## Cs2Na2SeIBr in I4mm
PBEsol0 results
computed smallest direct gap: 3.885 eV

## SnPtSe4 in Imma
r2SCAN results
computed smallest direct gap: 0.677 eV

## BiSbSTeSe in No. 8, under biaxial strain of +2% in the (100) plane, other dimensions fixed
r2SCAN+D4 results
computed smallest direct gap: 0.538 eV

## GeSi2 in I-4m2
HSE06 results
computed smallest direct gap: 1.195 eV

## RbC2N2Br in C2/m, -1.5% biaxial strain in the (001) plane
HSE06 results
computed smallest direct gap: 6.726 eV

## Li2CdSnSe4 in I-42m
HSE06 results
computed smallest direct gap: 2.195 eV
lab value: Li2CdSnSe4 (Pna21): band gap = 2.2 eV (powder, diffuse reflectance)

## SnCl2 in C2/m, +2.4% biaxial strain in the (100) plane, other dimensions held
optB86b-vdW results
computed smallest direct gap: 2.522 eV
lab value: unstrained SnCl2 (Pnma): band gap = 3.9 eV (300 K, diffuse reflectance)

## Sn₃Pt₂S₈Se₂ in No. 156, -1.5% axial strain along [112̄0] at fixed cross-section
HSE06+D3(BJ) results
computed smallest direct gap: 2.094 eV
energy relative to the unstrained cell: 2.543 meV/atom
uniaxial stress, positive in tension: -2.690 GPa

## Au₂HgCl₂Br₂ in No. 5, keeping the Ag₂HgCl₂Br₂ lattice
MVS results
computed smallest direct gap: 2.356 eV

## Ga₂AlP₂As in No. 44
rSCAN results
computed smallest direct gap: 2.151 eV

## MgHgZn2O4 in Pmm2
OFR2 results
remark: doubtful: the gap is so narrow that the bands may be crossed or inverted
computed smallest direct gap: 0.135 eV

## In₃Ga₅Se₅S₃ in No. 156, biaxially strained by +0.75% in the (0001) plane
B1WC results
computed smallest direct gap: 1.428 eV